{"compound": "ZrTi₂O₆ (zirconium titanium oxide)", "space_group": "C2/m", "method": "HSE06", "computed band gap [eV]": 4.67}
{"compound": "Ca₂ZnAs₂ (calcium zinc arsenide)", "space_group": "Ibam", "method": "HSE06", "computed band gap [eV]": 0.92}
{"compound": "lanthanum orthoantimonate", "space_group": "P2₁/c", "method": "G0W0 with spin-orbit coupling", "computed band gap [eV]": 4.62}
{"compound": "SrP2O6", "space_group": "P21/c", "method": "HSE06", "computed band gap [eV]": 7.48, "measured": "SrP2O6 (amorphous): optical gap 6.8 eV (metaphosphate glass, thin sample, edge at 180 nm, VUV transmission edge)"}
{"compound": "ReCd₁₅Hg₁₆O₁₆Se₁₆", "space_group": "P1", "method": "HSE06", "computed band gap [eV]": 0.00}
{"compound": "ZrMg₁₅Si₁₆O₄₈", "space_group": "Cmm2", "method": "HSE06", "computed band gap [eV]": 1.46}
{"compound": "Cu2InSe2S", "space_group": "Cc", "method": "HSE06", "computed band gap [eV]": 0.00}
{"compound": "Li2Sn2Se3", "space_group": "C2/m", "method": "HSE06 with spin-orbit coupling", "computed band gap [eV]": 0.60}
{"compound": "Hg16Cd15TcO16Se16", "space_group": "P1", "method": "HSE06", "computed band gap [eV]": 0.00}
{"compound": "Nb₂V₂C₃ (niobium vanadium carbide)", "space_group": "C2/m", "method": "r2SCAN", "computed band gap [eV]": 0.00}
{"compound": "Sc₁₁Ga₂₀WO₄₈ (scandium gallium tungsten oxide)", "space_group": "F222", "method": "HSE06", "computed band gap [eV]": 1.18}
{"compound": "orthopyroxene magnesium metagermanate", "method": "DD-RSH-CAM with spin-orbit coupling", "computed band gap [eV]": 7.14, "measured": "optical gap 5.68 eV (polycrystal, 295 K, diffuse reflectance)"}
{"compound": "Ba₁₅SrMn₈I₄₈ (barium strontium manganese iodide)", "space_group": "P1", "method": "r²SCAN+U+rVV10", "computed band gap [eV]": 3.37}
{"compound": "GeSb₂Se₄", "space_group": "R-3m", "method": "HSE06", "computed band gap [eV]": 0.42}
{"compound": "PdSnAs (palladium tin arsenide)", "space_group": "P2₁/c", "method": "r²SCAN+rVV10", "computed band gap [eV]": 0.00}
{"compound": "SrLa₂O₄ (strontium lanthanum oxide)", "space_group": "Fd-3m", "method": "HSE06", "computed band gap [eV]": 5.16}
{"compound": "monoclinic vanadium trioxide", "method": "r²SCAN+U", "computed band gap [eV]": 0.77, "measured": "band gap 0.75 eV (monoclinic, antiferromagnetic insulator, single crystal, optical conductivity)"}
{"compound": "BaSm2Mo4O16", "space_group": "C2/c", "method": "HSE06", "remark": "4f levels left out", "computed band gap [eV]": 5.02}
{"compound": "CdAsP", "space_group": "Pna21", "method": "r²SCANh", "computed band gap [eV]": 1.90}
{"compound": "cubic Laves phase Pt₂Ca", "method": "PBEsol", "computed band gap [eV]": 0.00}
{"compound": "Ta₂P₄O₁₅", "space_group": "P2₁", "method": "HSE06", "computed band gap [eV]": 5.84}
{"compound": "Tb3CoO6", "space_group": "Cmc21", "method": "HSE06", "remark": "4f levels left out", "computed band gap [eV]": 3.26}
{"compound": "AgAlSnTe₄ (silver aluminum tin telluride)", "space_group": "I-4", "method": "DD-r²SCANH with spin-orbit coupling", "computed band gap [eV]": 1.03}
{"compound": "CuPt-ordered Ga2AsP", "space_group": "R3m", "method": "HSE06", "computed band gap [eV]": 1.92, "measured": "GaP0.5As0.5 (alloy, F-43m): band gap 2.05 eV"}
{"compound": "LiLuCl₄ (lithium lutetium chloride)", "space_group": "P2/c", "method": "HSE06", "computed band gap [eV]": 6.31}
{"compound": "MoSb₃C₈N₈H₂₀F₂₄", "space_group": "P1", "method": "HSE06", "computed band gap [eV]": 2.31}
{"compound": "YNbN₂ (yttrium niobium nitride)", "space_group": "P6₃/mmc", "method": "HSE06", "computed band gap [eV]": 0.27}
{"compound": "1T-titanium disulphide", "method": "r²SCAN+D4", "computed band gap [eV]": 0.17, "measured": "band gap 0.3 eV (CdI2 type, single crystal)"}
{"compound": "Ba₃Bi₂P₄O₁₆", "space_group": "C2/c", "method": "HSE06", "computed band gap [eV]": 5.60}
{"compound": "Y16Al15RhO48", "space_group": "P-1", "method": "r²SCAN0", "computed band gap [eV]": 6.00}
{"compound": "fairfieldite (Ca₂Mn(PO₄)₂·2H₂O)", "method": "r²SCAN+U+rVV10", "computed band gap [eV]": 4.66}
{"compound": "AuHgZn2As2Br2", "space_group": "Pmma", "method": "HSE06", "computed band gap [eV]": 0.00}